Computed values

r2SCAN run on In2AlAs3 (I-4m2, No. 119), (110) plane strained biaxially by -3.6%, remaining dimensions unchanged finished: calculated lowest direct bandgap = 1.165 eV
r2SCAN run on CaCu2O2 (I4_1/amd, No. 141), +1.6% [110] uniaxial strain, lateral dimensions fixed finished: calculated lowest direct bandgap = 1.754 eV
HSE06@PBE run on Ga5AlN6 (P3m1, No. 156), (0001) biaxial strain, ε = -1.5% finished: calculated lowest direct bandgap = 3.539 eV
GLLB-SC run on 10H-SiC (P3m1, No. 156) finished: calculated lowest direct bandgap = 4.435 eV [experiment: SiC (3C, F-43m): smallest direct gap = 6.0 eV (298 K)]
HSE06@PBE run on ordered GeS0.25Se0.75 (Pm, No. 6), (001) biaxial strain, ε = +3.6% finished: calculated lowest direct bandgap = 1.535 eV
GLLB-SC run on Ca3SnI8 (P3m1), +1% biaxial strain in the (0001) plane, other dimensions held finished: calculated lowest direct bandgap = 3.504 eV
HSE06@PBE run on cubic CsPbI3 finished: calculated lowest direct bandgap = 1.877 eV
GW (G0W0@LDA) run on wurtzite CuCl (P6_3mc, No. 186) finished: calculated lowest direct bandgap = 1.560 eV [experiment: CuCl (F-43m): band gap = 3.4 eV (4 K)]
HSE06 run on PbGe2SiO8 (Pmmm, No. 47) finished: calculated lowest direct bandgap = 1.734 eV
PBE run on Ga2Al2GeO8 (C2/m, No. 12), +2.4% [001] uniaxial strain, lateral dimensions fixed finished: calculated lowest direct bandgap = 2.608 eV
HSEsol run on ScSi2TaO8 (I-4m2, No. 119) finished: calculated lowest direct bandgap = 5.732 eV
HSE06@PBE run on ordered Cd0.5Zn0.5S0.75Se0.25 (P3m1, No. 156) finished: calculated lowest direct bandgap = 1.719 eV